First-principles data

Task: estimate the WC result for CsO5SbSr2 (Immm).
Answer: volume per atom 16.5 A^3/atom

Q: What does HSE06 give for HfS8Sn2Zr (I-4m2)?
A: The volume per atom is 23.5 A^3/atom.

Q: What does PET-OMat-S (machine-learned potential) give for La5NS4 (I4/mmm)?
A: The volume per atom is 24.2 A^3/atom.

Q: What does HSE06 give for C3CaMg (Pmn2_1)?
A: The volume per atom is 14.6 A^3/atom.

Task: estimate the PBEsol result for MgBe7C4 (P-43m).
Answer: volume per atom 7.5 A^3/atom

Task: estimate the PET-OMat-S (machine-learned potential) result for Ga4InN4Sb (Cm).
Answer: volume per atom 15.2 A^3/atom

Q: What does SevenNet-l3i5 (machine-learned potential) give for Ni3Rh2 (R-3m)?
A: The volume per atom is 12.4 A^3/atom.

Q: What does SevenNet-l3i5 (machine-learned potential) give for Ni4Pt4Cu (I4/mmm)?
A: The volume per atom is 13.4 A^3/atom.

Task: estimate the MACE-MPA-0 (machine-learned potential) result for As4Ga4HgS (R3m).
Answer: volume per atom 24.4 A^3/atom

Task: estimate the r2SCAN result for Sc5Sb2P2Se (C2/m).
Answer: volume per atom 21.8 A^3/atom

Q: What does HSE06 give for RuSeTe (P213)?
A: The volume per atom is 19.6 A^3/atom.

Q: What does MEAM (force field) give for Cr2Mn (P-3m1)?
A: The volume per atom is 12.2 A^3/atom.

In the lab, K2O (Fm-3m) shows a volume of 22.22 Å³/atom (diffraction).
Q: What does PBEsol give for antifluorite K2O (Fm-3m)?
A: The volume per atom is 21.2 A^3/atom.

When BCo (Pnma) is measured, the volume is 7.86 Å³/atom (diffraction).
Q: What does PET-OMAD-S (machine-learned potential) give for BCo (I4_1/amd)?
A: The volume per atom is 7.6 A^3/atom.

Task: estimate the LDA result for Co2MnSe6 (C2/m).
Answer: volume per atom 17.4 A^3/atom

Q: What does SevenNet-0 (machine-learned potential) give for Cs2F6RbSc (Fm-3m)?
A: The volume per atom is 21.6 A^3/atom.